DFT results

LiAg2 (P2/m), +0.5% uniaxial strain along [010] by DFT-LDA => lowest Γ-point phonon frequency excluding acoustic modes (imaginary reported as negative) 50.65 cm⁻¹
WTe2, sheet by GGA-PBE (remark: doubtful: it includes the strain energy of another functional's geometry) => formation enthalpy -0.10 eV per atom
Li2Zn2AlSb (R3m, rhombohedral) by DFT-LDA => cell length a 4.345 angstrom, length of lattice vector c 19.25 angstrom, volumetric mass density 4.645 g/cm3, average nearest-neighbor distance ⟨dNN⟩ 2.614 angstrom, shortest Li–X distance (X in the first shell) 2.671 angstrom, longest Li–neighbour distance in the first coordination sphere 3.276 angstrom
RbKH2 (P4/mmm, tetragonal) by PBE+SOC => calculated direct band gap 2.823 eV
SrPbO3 (Pm-3m) by SevenNet-0 (machine-learned potential) => cell volume per atom 15.8 Å3/atom [experimental value: SrPbO3 (Pnma): volume 14.54 Å³/atom (diffraction)]
Hg5SeTe4 (R3m, rhombohedral) by MACE-MPA-0 (machine-learned potential) => polycrystalline shear modulus in the Voigt-Reuss-Hill approximation 14.18 GPa, Young's modulus E in the Hill approximation 37.78 GPa, C11 61.11 GPa, C12 28.08 GPa, C13 23.31 GPa, C33 65.90 GPa
VTi2C2N (P-3m1, trigonal), in the HfTi2C2N lattice by TPSS => mean density of states in a window of roughly ±0.2 eV centred on EF 0.333 states/eV per atom
RuNi3Si8 (Cmmm, orthorhombic) by r²SCAN (remark: doubtful: it includes the strain energy of another functional's geometry) => formation enthalpy -0.36 eV per atom
NaAuC2N2 (R-3) by MACE-MPA-0 (machine-learned potential) => C44 7.37 GPa, ν_VRH 0.348, polycrystalline P-wave velocity 3.049 km s⁻¹, polycrystalline transverse sound velocity 1.472 km s⁻¹, θD from elastic constants 186.2 K
TiReTe4 (P-6m2, hexagonal), under an applied pressure of 4 GPa by GGA-PBE => mean density of states in a window of roughly ±0.2 eV centred on EF 0.786 states/eV per atom
hcp Mn (P63/mmc) by SevenNet-l3i5 (machine-learned potential) => energy per atom referenced to the P4132 structure -9.95 meV per atom
Ti5Se4 (I4/m, tetragonal), ε_biax = +0.75% in the (001) plane by PET-MAD-S 1.6 (machine-learned potential) => cell volume per atom 18.4 Å3/atom
Fe2Co (I4/mmm, tetragonal) by GGA-PBEsol (remark: not the ground state) => formation enthalpy 0.09 eV per atom
AlPO4 (I-4, tetragonal), ε_biax = -1% in the (001) plane by r²SCAN => energy relative to the unstrained structure 0.329 meV per atom, mean in-plane normal stress in the tension-positive convention -0.344 GPa
Cr2CN (R-3m, rhombohedral), ferromagnetic order by GGA-PBEsol => magnetization M 0.79 Bohr magnetons per atom
Hf2V2GeSi (P4mm, tetragonal) by GGA-PBE => mean density of states in a window of roughly ±0.2 eV centred on EF 0.430 states/eV per atom
columbite TiO2, uniaxially strained by +1% along [001], zero transverse strain by DFT-LDA (remark: doubtful) => average electron effective mass 1.82 mₑ [experimental value: unstrained TiO2 (anatase, I41/amd): electron mass 1 m_e (approximate)]
AlB5N6 (R32, rhombohedral), ε_biax = +2% in the (0001) plane, all other strains zero by revPBE+D3(BJ) => average electron effective mass 0.98 mₑ
Co2SnSi (Imm2) by GGA-PBE => cell length a 5.090 angstrom, b-axis lattice constant 7.970 angstrom, length of lattice vector c 8.804 angstrom, volumetric mass density 7.383 g/cm3, average nearest-neighbor distance ⟨dNN⟩ 2.410 angstrom, shortest Sn–X distance (X in the first shell) 2.516 angstrom
Ti2Ru4IrAl3 (P4mm, tetragonal) by GGA-PBEsol => cell length a 3.019 angstrom, length of lattice vector c 14.98 angstrom, volumetric mass density 9.400 g/cm3, average nearest-neighbor distance ⟨dNN⟩ 2.590 angstrom
YAlO3 (R32, rhombohedral) by MACE-MPA-0 (machine-learned potential) (remark: without LO-TO splitting) => maximum zone-center phonon frequency (no LO-TO splitting) 676 cm⁻¹
InCrO3 (R3c, rhombohedral), ε_biax = -2% in the (10-10) plane by vdW-DF2 => magnetization M 0.60 Bohr magnetons per atom
w-AlN, uniaxially strained by +3% along [11-20], zero transverse strain by GGA-PBEsol => ε(0) 9.0 [experimental value: unstrained AlN (hexagonal, P63mc): static permittivity 8.9 (at 1 MHz)]
Ga2PAs (F-43m, cubic) by PET-OMat-S (machine-learned potential) => cell volume per atom 22.3 Å3/atom